First-principles data

PBEsol run on LuScSe2O6F2 [Pm] finished: atomic volume = 15 A^3/atom
r²SCAN+SOC run on MAX-phase Ti2AlN finished: atomic volume = 13 A^3/atom
PET-OMat-S (machine-learned potential) run on AlSc2In [P4/mmm] finished: atomic volume = 21 A^3/atom
PBEsol run on NaAg4Br5 [I4/mmm], +0.8% (001) biaxial strain finished: atomic volume = 23 A^3/atom
PET-OMat-S (machine-learned potential) run on InGaSb2 [P-4m2] finished: atomic volume = 33 A^3/atom
HSE06 run on FrPdS2 [Cmcm] finished: atomic volume = 38 A^3/atom
PBEsol run on LuOH [R-3m] finished: atomic volume = 11 A^3/atom
PBEsol run on Y4Lu2WO12 [P-1] finished: atomic volume = 13 A^3/atom
LDA run on RbTlS5 [Cm] finished: atomic volume = 25 A^3/atom
r2SCAN run on anatase TiO2 finished: atomic volume = 11 A^3/atom [observed: volume 11.17 Å³/atom (diffraction)]
optB88-vdW run on Sr2CdBi2 [Cmc2_1] finished: atomic volume = 36 A^3/atom
HSE06 run on MoPt5 [P-62m] finished: atomic volume = 15 A^3/atom